DFT results

According to PBEsol, Co4Al3Si (P4/mmm) (at 10 GPa) has an a-axis length of 2.756 Å, a lattice constant c of 11.11 Å, a ρ of 6.780 g/cm^3, an average nearest-neighbor distance ⟨d_NN⟩ of 2.372 Å, a shortest Si–neighbor distance in the first coordination shell of 2.334 Å and a d_max from Si to its first coordination shell of 2.334 Å. At the HSE06 level, W2NiPt (I4/mmm, #139) shows a DOS near E_F (about ±0.4 eV) of 0.573 states/eV per atom. At the r2SCAN level, ZnRhF6 (P3, #143) (remark: doubtful) shows a net magnetization of 0.12 Bohr magnetons per atom. According to HSEsol, Au6In5 (C2/m, #12) has a DOS near E_F (about ±0.4 eV) of 0.285 states/eV per atom. According to r2SCAN, CdGd3O (R-3m) (-1% uniaxial strain along [0001]) has a DOS near E_F (about ±0.4 eV) of 0.647 states/eV per atom, a maximum spin magnetic moment on a single atom of 7.105 Bohr magnetons, a strain-induced change in total energy of 0.788 meV/atom and a uniaxial stress σ (positive in tension) of -1.128 GPa. At the PBEsol level, Ni5InAs (P4/mmm) shows a DOS near E_F (about ±0.2 eV) of 0.233 states/eV per atom. According to PBEsol, Y2Ga4ScAlN8 (Amm2, #38) (-3% uniaxial strain along [001]) has a median ħω of optical transitions of 5.791 eV, a strain-induced change in total energy of 1.575 meV/atom and a uniaxial stress σ (positive in tension) of -1.077 GPa. At the HSE06 level, BeZrIrAl (F-43m, #216) shows an optical absorption threshold at 10 per micron of 1.765 eV, a power reflection coefficient at 589 nm of 53.65 %, an index of refraction n for 589 nm light of 5.594, an optical constant k at λ = 589 nm of 2.189, an index of refraction n for 193 nm light of 1.618 and an optical constant k at λ = 193 nm of 2.653. At the r2SCAN level, InNiSb (F-43m) shows a ΔH_f of -0.19 eV/atom. At the AM05 level, In2NBi (P4/nmm, #129) shows a computed bandgap energy of 0.00 eV. According to SCAN, Tl2SeCl4Br2 (I4/mmm, #139) has an effective mass of electrons of 0.57 m0. According to SevenNet-0 (machine-learned potential), Y3Cu2Pd2Ga4 (Cm, #8) (+4.5% biaxial strain in the (001) plane, other dimensions held) has a strain-induced change in total energy of 41.04 meV/atom and a half-trace of the in-plane stress tensor (compression negative) of 6.987 GPa. According to PBEsol, alpha-MoO3 (Pnma, #62) (+2.4% biaxial strain in the (010) plane) has a computed smallest direct gap of 2.948 eV. Experiment gives MoO3 (orthorhombic alpha-MoO3, Pnma) a smallest direct gap of 3.2 eV (nanostructure, diffuse reflectance spectroscopy). According to HSE06, BaCaAg4Ge2S8 (P222, #16) has a volume per atom of 22.9 Å³/atom. According to PET-OMat-S (machine-learned potential), ZrTiFe2Ir2Al2 (P-4m2, #115) has a K_0 of 194 GPa. At the SCAN level, Li2BaCrO4 (I-42m, #121) shows a net magnetization of 0.25 Bohr magnetons per atom. At the HSE06 level, SrCaNi4F12 (C2/m, #12) (+2% biaxial strain in the (001) plane, other dimensions held) shows a maximum spin magnetic moment on a single atom of 1.796 Bohr magnetons, a strain-induced change in total energy of 4.813 meV/atom and a half-trace of the in-plane stress tensor (compression negative) of 3.205 GPa. At the PBEsol+SOC level, A-type Eu2O3 (P-3m1, #164) shows a net magnetization of 2.38 Bohr magnetons per atom. According to PBEsol, Ti4CdAu (Pmmn, #59) has a DOS near E_F (about ±0.4 eV) of 0.928 states/eV per atom, an arithmetic mean of the Voigt and Reuss shear moduli of 43.13 GPa, a Hill-averaged Young's modulus of 116.2 GPa, a Poisson's ratio (Voigt–Reuss–Hill average) of 0.347, a longitudinal wave velocity of the polycrystalline aggregate of 4.746 km s⁻¹ and a shear sound speed (polycrystalline) of 2.300 km s⁻¹. According to LAK, La3Rh4Sn4 (Immm, #71) has a DOS near E_F (about ±0.4 eV) of 0.576 states/eV per atom. According to vdW-DF3-opt2, rhombohedral Se (R-3, #148) (at 1.5 GPa) has a volume per atom of 24.2 Å³/atom. Measurements on Se (R-3) at ambient pressure find a volume of 27.51 Å³/atom (diffraction). At the PBEsol level, cubic perovskite CaNbO3 (Pm-3m) shows a Poisson's ratio (Voigt–Reuss–Hill average) of 0.347, a longitudinal wave velocity of the polycrystalline aggregate of 7.672 km s⁻¹, a shear sound speed (polycrystalline) of 3.717 km s⁻¹ and a Debye temperature from elastic wave velocities of 534.1 K. According to r²SCAN+SOC, CeAg3As2 (P-3m1) (on the lattice of CeAg3Sb2) has a DOS near E_F (about ±0.2 eV) of 1.150 states/eV per atom, a maximum spin magnetic moment on a single atom of 0.964 Bohr magnetons and a magnitude of the largest atomic orbital magnetic moment of 0.375 Bohr magnetons. At the PET-MAD-S 1.6 (machine-learned potential) level, TaHfW4 (C2/m, #12) shows a K_0 of 189 GPa.